First-principles data

monoclinic Ca₅EuAg₃Si₅ (Cm); PBE+U; maximum spin magnetic moment on a single atom: 6.730 μB
HfTiSe₂Te₂, two-dimensional (2D) nanosheet, ε_biax = -2% in plane; PBE; D(E) averaged from about 0.2 eV below to about 0.2 eV above E_F: 0.349 states/eV per atom; E_strain: 6.613 meV per atom; mean normal membrane stress (tension positive): -1.333 N/m
rhombohedral TiCo (R-3m); LDA; formation enthalpy: -0.1 eV/atom; vs expt.: TiCo (Pm-3m): formation enthalpy = -82.6 kJ/mol (298 K, direct synthesis calorimetry)
zinc-blende SiGe; HSE06; computed energy gap: 1.2 eV; vs expt.: Si0.5Ge0.5 (alloy, amorphous): optical gap = 1.45 eV (film, hydrogenated a-Si,Ge:H, about 50 at.% Ge, glow discharge, Tauc plot)
monoclinic Ga₄Al₄NP₇ (Cm), shear strain of +3.6% between the [001] and [010] directions; GFN1-xTB (tight binding); E_strain: 3.325 meV per atom; shearing stress: 1.436 GPa
Ta2SiGe (Pmmm); PET-OMAD-S (machine-learned potential); bulk modulus: 176 GPa
cubic perovskite rubidium cadmium trifluoride; PBEsol (remark: without LO-TO splitting); highest phonon wavenumber at q = 0 (without LO–TO splitting): 418 cm-1
monoclinic ZrGeSi₂O₈ (C2/m), +1.6% isotropic strain within the (001) plane; r2SCAN; harmonic mean of the directional hole effective masses: 1.550 m_e; E_strain: 6.117 meV per atom; mean in-plane stress (negative in compression): 6.819 GPa
rhombohedral PbSi₄Ge₅ (R3m); PBEsol; crystallographic density D_x: 4.935 g cm⁻³; average nearest-neighbor distance: 2.424 Å; a: 3.997 Å; c-axis lattice parameter: 49.82 Å; average distance from the Pb site to its 4 nearest neighbors: 2.649 Å
Rb3Mg2NiF9 (P63/mmc); PBE+U; formation enthalpy: -3.2 eV/atom
tetragonal NbTi₃Se₈ (P-4m2), under an applied pressure of 1 GPa; PET-OMat-S (machine-learned potential); volume per atom: 22 Å³/atom
trigonal HfTiNb₂C₂N₂ (P3m1), under uniaxial strain of +2% in the [11-20] direction; PBE; D(E) averaged from about 0.2 eV below to about 0.2 eV above E_F: 0.224 states/eV per atom
In4Se3S (P3m1); PBE+D3(BJ); crystallographic density D_x: 5.266 g cm⁻³; average nearest-neighbor distance: 2.630 Å; a: 3.994 Å; c-axis lattice parameter: 16.62 Å; average distance from the In site to its 4 nearest neighbors: 2.671 Å
HfZrSe4, sheet, +3% uniaxial strain along a shortest lattice vector, other dimensions held; PBEsol; average nearest-neighbor distance: 2.662 Å; vertical distance between the top and bottom atoms: 3.103 Å; shortest Hf–X distance (X in the first shell): 2.653 Å; d_max from Hf to its first coordination shell: 2.680 Å
trigonal Ba₄AlGa₃Si₄H₄ (P3m1); MACE-MPA-0 (machine-learned potential); formation enthalpy: -0.5 eV/atom
orthorhombic GeSi₂O₆ (C222), under uniaxial strain of +1% in the [010] direction; rigid-ion Morse (force field); E_strain: 0.494 meV per atom; applied uniaxial stress (σ > 0 for tension): 1.072 GPa
spinel CdCr2S4 (Fd-3m), spins ferromagnetic; LAK; maximum spin magnetic moment on a single atom: 3.064 μB; vs expt.: CdCr2S4 (normal cubic spinel, Fd-3m): ordered moment = 3 μB (single crystal, for Cr, 2 K, SQUID magnetometry)
Li2O (Fm-3m); PBE (remark: without LO-TO splitting); highest phonon wavenumber at q = 0 (without LO–TO splitting): 520 cm-1; vs expt.: highest zone-centre phonon = 520 cm⁻¹ (antifluorite, powder, Raman spectroscopy)
tetragonal Li₆O₂ClI (P4/mmm); GW (G0W0 from PBE); computed minimum direct band gap: 6.086 eV
orthorhombic Sc₂HfNbAg₄ (Pmm2); r2SCAN; volume per atom: 19 Å³/atom
cubic LiPdGa₂ (Fm-3m); PBEsol; crystallographic density D_x: 7.480 g cm⁻³; average nearest-neighbor distance: 2.632 Å; a: 6.078 Å; average distance from the Ga site to its 8 nearest neighbors: 2.632 Å; vs expt.: a = 6.055 Å (diffraction)
monoclinic MnTi₂S₂Se₂ (C2/m); PBEsol; crystallographic density D_x: 5.196 g cm⁻³; average nearest-neighbor distance: 2.452 Å; a: 12.92 Å; unit cell dimension b: 3.425 Å; c-axis lattice parameter: 5.988 Å; conventional-cell β: 115.9 degrees
hexagonal WSeTe (P6₃mc); PBE; computed energy gap: 0.7 eV
Ge2SiN4 (Cc), -1.5% biaxial strain in the (001) plane; PBEsol; d_max from Si to its first coordination shell: 1.773 Å; perpendicular strain ε_⊥ along the (001) normal: 0.954 %
Zn2SSe (R3m), at 3 GPa; PBE; volume per atom: 21 Å³/atom
monoclinic Zn₃SSeTe (Cm); Stillinger-Weber (force field); volume per atom: 24 Å³/atom
rhombohedral V₂CoIrSi₈ (R3m); PW91; D(E) averaged from about 0.4 eV below to about 0.4 eV above E_F: 0.471 states/eV per atom
nitratine (NaNO3) (R-3c); PBEsol; computed minimum direct band gap: 3.325 eV
double perovskite strontium copper tungstate; LAK; volume per atom: 13 Å³/atom; vs expt.: volume = 12.32 Å³/atom (diffraction)
hexagonal ZrMoSi (P-62m); r2SCAN; crystallographic density D_x: 7.085 g cm⁻³; average nearest-neighbor distance: 2.640 Å; a: 7.057 Å; c-axis lattice parameter: 3.509 Å; average distance from the Mo site to its 12 nearest neighbors: 2.897 Å
cubic CaF₂ (calcium difluoride) (Fm-3m), under uniaxial strain of -1.5% in the [110] direction; PBE0@PBE; computed energy gap: 10.2 eV; vs expt.: unstrained CaF2 (Fm-3m): band gap = 12.0 eV (298 K)
WTe₂ (tungsten telluride), two-dimensional (2D) nanosheet, uniaxial ΔL/L_0 = +0.8% along the in-plane direction orthogonal to a shortest lattice vector; PBEsol; ionization potential (IP): 4.8 eV